First-principles data

Sc1 Sn2 (#141) was studied in r2SCAN, where its E_form equals -0.47 eV atom⁻¹. Within r2SCAN+rVV10, As1 K1 Mn2 Te1 (#107) is found to have a maximum on-site magnetic moment of 4.02 μB, a μ_0M of 0.00 T and an energetic preference for ferromagnetism over the lowest-lying alternative ordering of -402 meV per magnetic atom. Pd12 Te5 (#87) was studied in r2SCAN, where its mean atomic volume equals 18.0 A^3/atom. B1 Na1 S2 (#167) was studied in r2SCAN, where its density ρ equals 1.98 g/cm^3, its formation energy with respect to competing phases equals 3 meV per atom and its cohesive energy E_c equals 4.20 eV atom⁻¹. Experimentally, K1 O3 (I4/mcm) has a volume of 16.35 Å³/atom (diffraction) and a formation enthalpy of -260.2 kJ/mol (298 K). Within PBE, K1 O3 (#140) (compare: mixture) is found to have a PBE-optimized volume of 17.71 A^3/atom, a formation energy (DFT-PBE) of -0.639 eV atom⁻¹ and a highest PBE-calculated magnetic moment on any atom of 0.28 μB. Al3 O6 Sc1 (#155) was studied in r2SCAN, where its E_form equals -3.39 eV atom⁻¹. Within r2SCAN+rVV10 fit to orders, Mn2TiO6 (P1) (transition: Curie) is found to have a Weiss temperature θ from a fit to spin-configuration energies of -103 K and a magnon bandwidth W from a fit to the energies of magnetic configurations of 35 meV. Within PBE, Ca1 Ge2 O5 (#2) is found to have a magnetic moment of 0.00 μ_B/atom. Cs3Mo3Se4 (P63/m) was studied in r2SCAN, where its mean atomic volume equals 38.1 A^3/atom. B1 K1 O4 Si1 (#173) was studied in r2SCAN, where its ε_elec from r2SCAN equals 2.54. orthorhombic YMnO3 was studied in PBE, where its E_form equals -2.64 eV atom⁻¹. Within PBE, Fe1 Rh2 Sc1 (#123) is found to have an E_form of -0.48 eV atom⁻¹. Within r2SCAN, AgReO4 (C2/m) is found to have a magnetic moment of 0.00 μ_B/atom. Ga1 La2 Sn2 (#55) was studied in r2SCAN, where its density ρ equals 6.75 g/cm^3, its formation energy with respect to competing phases equals 59 meV per atom, its cohesive energy E_c equals 4.23 eV atom⁻¹ and its electronic DOS g(E_F) equals 0.38 per eV per atom. Ba1 Ni1 Ru1 Sb2 (#129) was studied in r2SCAN, where its magnetic moment equals 0.00 μ_B/atom. In experiments on Cs2ZrCl6 (Fm-3m), the formation enthalpy is -1992 kJ/mol, or -2.294 eV/atom (298 K). Within r2SCAN+rVV10, vacancy-ordered double perovskite Cs2ZrCl6 is found to have an E_form of -2.40 eV atom⁻¹. Within r2SCAN, Al1 Cu3 Li2 O6 (#12) is found to have a maximum on-site magnetic moment of 0.64 μB, a μ_0M of 0.00 T and an energetic preference for ferromagnetism over the lowest-lying alternative ordering of -11.3 meV per magnetic atom. Within r2SCAN+U, Cr1 F6 Ti1 (#2) is found to have a maximum on-site magnetic moment of 2.43 μB, a μ_0M of 0.00 T and an energetic preference for ferromagnetism over the lowest-lying alternative ordering of -1.7 meV per magnetic atom. Ca1 Mo1 O4 Sc1 (#91) was studied in r2SCAN+U, where its calculated minimum vertical gap between the valence and conduction bands equals 3.51 eV. Experimentally, Br1 Cu1 Hg1 S1 (orthorhombic) has a density of 6.57 g/cm³ (298 K, experimental density). Br1 Cu1 Hg1 S1 (#51) was studied in HSE06+D3, where its calculated minimum vertical gap between the valence and conduction bands equals 2.13 eV, its density ρ equals 6.70 g/cm^3 and its formation energy with respect to competing phases equals -4 meV per atom. Within HSE06, Cu2 O1 (#139) is found to have a magnetic moment of 0.00 μ_B/atom. Li8 O7 Sb2 (#8) was studied in r2SCAN, where its magnetic moment equals 0.00 μ_B/atom. hexagonal Y2O2S (#164) was studied in r2SCAN+rVV10, where its bulk modulus B_0 equals 130 GPa. When EuAuSb (P63/mmc) is measured, the saturation moment per atom is 2.28 μB (single crystal, in a saturating field, along c, Isothermal magnetization at 2 K). Within r2SCAN, EuAuSb (P63/mmc) is found to have a maximum on-site magnetic moment of 6.90 μB, a μ_0M of 1.01 T, an absolute DOS spin polarization at E_F of 79 % and an energetic preference for ferromagnetism over the lowest-lying alternative ordering of 5 meV per magnetic atom.